Calculated properties

SrLiSb [P-6m2, #187]
functional: QSGW
calculated bandgap: 1.28 eV

GaSnO2 [R-3m]
functional: SOGGA
volume: 13.2 Å³/atom

AuAgMgCa [Cm, #8]
functional: SG4
electronic density of states near the Fermi level (within about 0.4 eV): 0.455 states/eV per atom
E_mix (ref. CaMgAu2 and CaMgAg2, both R-3m): -12.93 meV/atom

Hf3Rh6Zn2Ga [Immm], at 15 GPa
functional: DFT (r2SCAN)
length of lattice vector a: 4.307 Å
length of lattice vector b: 6.133 Å
length of lattice vector c: 12.91 Å
crystallographic density Dx: 13.18 g/cm³
mean nearest-neighbor separation: 2.636 Å
minimum first-shell distance around Zn: 2.647 Å

Ti2Ca3O7 [I4/mmm, #139]
functional: DFT-PBEsol
volume: 11.9 Å³/atom

InGa3PSb3 [P3m1], +2% uniaxial strain along [0001]
functional: DFT-PBEsol
volume: 28.1 Å³/atom

Re2S3Se [Pm, #6]
functional: rVV10
volume: 19.1 Å³/atom

Be3CdSe3Te [R3m, #160]
functional: DFT-PBEsol
enthalpy of formation: -0.55 eV per atom

SnAu2Sc2Ge [P-4m2, #115]
functional: hybrid DFT (HSE06)
remark: doubtful: it includes the strain energy of another functional's geometry
E_mix (ref. ScAuSn and ScAuGe, both F-43m): 15.34 meV/atom

Ti2N2S [I4/mmm]
functional: DFT-PBEsol
elastic constant C44: 17.73 GPa
Voigt-Reuss-Hill Poisson ratio ν_VRH: 0.383
longitudinal acoustic velocity (polycrystalline average): 7.863 km s⁻¹
transverse sound velocity vt of the polycrystalline aggregate: 3.429 km s⁻¹
elastic-constant Debye temperature TD: 453.8 K

AlRu2Si [Fm-3m, #225], +1% uniaxial strain along [110]
functional: N12-SX
electronic density of states near the Fermi level (within about 0.2 eV): 0.252 states/eV per atom
mean magnitude of the group velocity on the Fermi surface: 9.550 10⁵ m/s

InTeS [Cmcm], at 4.5 GPa
functional: HISS
lowest ω_opt(Γ) (< 0 if imaginary): -41.30 cm⁻¹

Sn2PtFeNb2 [I-42d, #122]
functional: hybrid DFT (HSE06)
calculated bandgap: 1.09 eV

wolframite-type ScTaO4 [P2/c], -2% uniaxial strain along [100]
functional: r2SCAN+D3(BJ)
calculated bandgap: 4.63 eV

Ga2O3 [P63/mmc]
functional: GFN1-xTB (tight binding)
volume: 10.9 Å³/atom
experiment: Ga2O3 (C2/m): volume 10.44 Å³/atom (273 K, diffraction)

AlAgSiTe3Se [P1, #1]
functional: DFT-PBEsol
static dielectric constant: 12.0